[hybrid DFT (HSE06)] SrCuO2 in Cmcm: highest Γ-point phonon frequency without LO–TO splitting (HSE06) = 576 cm⁻¹, Raman scattering efficiency of the strongest peak above 50 cm⁻¹ (HSE06) = 98.9 10⁻⁹ per cm and steradian, HSE06 differential Raman cross section per unit volume summed over all non-LO lines above 50 cm⁻¹ = 276.9 10⁻⁹ per cm and steradian, area of the most intense Raman band as a percentage of the total spectral area (HSE06) = 36 %; vs measured: highest zone-centre phonon 580 cm⁻¹ (single crystal, polarized far-infrared reflectivity fit)
[r2SCAN+rVV10] CuAuGaAlTe₄ in I4̄: formation enthalpy = -0.31 eV per atom
[hybrid DFT (HSE06)] delafossite copper gallium oxide, temperature: 300: BTE-calculated κ_latt in the direction of easiest heat flow at 300 K (DFT-HSE06) = 44.77 W/(m·K), isotropic average of κ_l at 300 K in the absence of isotopic disorder (HSE06 Boltzmann transport calculation) = 31.69 W/(m·K), proportion of heat-carrying phonon scattering due to 4-phonon interactions at 300 K (Peierls-Boltzmann equation, HSE06 hybrid functional) = 8.6 %, phonon mean free path at which the normalized cumulative κ_L reaches 0.5 (BTE with HSE06, T = 300 K) = 145.7 nm, lattice thermal conductivity along the a axis at 300 K from the Boltzmann transport equation with HSE06 = 24.32 W/(m·K), lattice thermal conductivity κ_b at 300 K from HSE06 BTE calculations = 24.32 W/(m·K)
[DFT (r2SCAN)] MnP-type palladium monosilicide in Pnma: electrical resistivity of a square nanowire 8 nm wide at 300 K (r2SCAN) = 20.4 μΩ·cm
[r2SCAN+U] Cu₂Nb₄O₁₁ in P2₁: formation enthalpy = -2.53 eV per atom
[Boltzmann transport at a constant relaxation time (r2SCAN's bands fitted to HSE06's, with spin-orbit coupling)] BiCuTeSe in R3m, temperature: 300, bands: hse06, doping: 20: n-type Seebeck coefficient S (CRTA, n = 10²⁰ cm⁻³, T = 300 K) = -38 μV/K, n-type conductivity mass at 300 K and a doping level of 10²⁰ cm⁻³ = 0.25 m_e, n-type Fermi surface complexity factor N_v*K* at 10²⁰ cm⁻³ and 300 K = 1.2, n-type PF_max (300 K, τ = 10 fs) = 2.0 μW/(cm K²), (S²σ)_max for electron doping along the highest-PF axis (CRTA, τ = 10 fs, T = 300 K) = 2.9 μW/(cm K²), peak σS² along the most favorable axis relative to σS² along the least favorable axis at equal n-type doping (300 K) = 25.8
[DFT (r2SCAN)] MgAg₆Cd in Fm3̄m: shear modulus μ = 30 GPa, Young's modulus = 81 GPa
[hybrid DFT (HSE06)] MgAs₂Br₂ in R3̄m: HSE06 minimum same-k energy spacing from the lowest conduction band to the next near the conduction band minimum (up to 5 eV) = 1.34 eV
[hybrid DFT (HSE06)] Cs₂Zn₂(SO₄)₃ in P2₁3: formation enthalpy = -1.66 eV per atom
[DFT-PBEsol] Ti₃Ru₃AsP₂ in P3: Allen–Dynes logarithmic average frequency = 12.1 meV, defect-free London length λ_L = 142 nm, coherence length ξ of the defect-free superconductor = 4 nm, superconducting gap variation over the Fermi surface = 40 %, λ⟨ω²⟩ = 478 meV²
[hybrid DFT (HSE06)] HgCd₃In₂As₂S₄ in P1: calculated band-gap energy = 1.26 eV
[DFT (r2SCAN)] Cs₇B₁₂H₁₂ in R3̄m (remark: the magnetic order is undecided): maximum on-site magnetic moment = 0.02 Bohr magnetons, saturation magnetization = 0.01 T, abs((N_↑ − N_↓)/(N_↑ + N_↓)) at E_F = 48 %